First-principles data

## thallium lead zirconium selenide (Tl2PbZrSe4) in #15
r2SCAN results
volume: 28.8 Å³ per atom
measured: volume 27.93 Å³/atom (296 K, diffraction)

## magnesium mercury telluride (Mg2HgTe3) in #9
r2SCAN+rVV10 results
volume: 33.8 Å³ per atom

## strontium calcium oxide (SrCa3O4) in #166
r2SCAN+rVV10 results
volume: 14.4 Å³ per atom

## scandium vanadium carbide (Sc15VC8) in #156
r2SCAN results
volume: 17.5 Å³ per atom

## calcium cadmium indium oxide (Ca7CdIn16O32) in #215
r2SCANh results
volume: 14.1 Å³ per atom

## hafnium tantalum boride (HfTaB4) in #191
r2SCAN results
volume: 9.5 Å³ per atom

## Ag2SiS3 in #14
r2SCAN+rVV10 results
volume: 20.9 Å³ per atom

## Sr-Ag-Al compound Sr2Ag2Al in #43
r2SCAN results
volume: 27.4 Å³ per atom

## silver zinc indium oxide (AgZn2InO4) in #121
r2SCAN results
volume: 13.8 Å³ per atom

## Ca3P2 (calcium phosphide) in #12
r2SCAN+rVV10 results
volume: 26.9 Å³ per atom

## copper gold silicide (CuAu5Si) in #123
r2SCAN results
volume: 16.9 Å³ per atom

## aluminum bismuth antimonide (Al2BiSb) in #122
HSE06+D3 results
volume: 29.3 Å³ per atom

## magnesium niobium oxide (Mg3Nb2O8) in #12
r2SCAN results
volume: 13.1 Å³ per atom

## strontium gallium nitride (Sr3GaN3) in #176
r2SCAN results
volume: 19.2 Å³ per atom
measured: volume 19.25 Å³/atom (235 K, diffraction)

## lutetium rhodium carbide (LuRh3C) in #221
r2SCAN results
volume: 14.0 Å³ per atom

## Ba2CaWO6 (barium calcium tungstate) in #87
HSE06 results
volume: 14.8 Å³ per atom
measured: volume 14.81 Å³/atom (diffraction)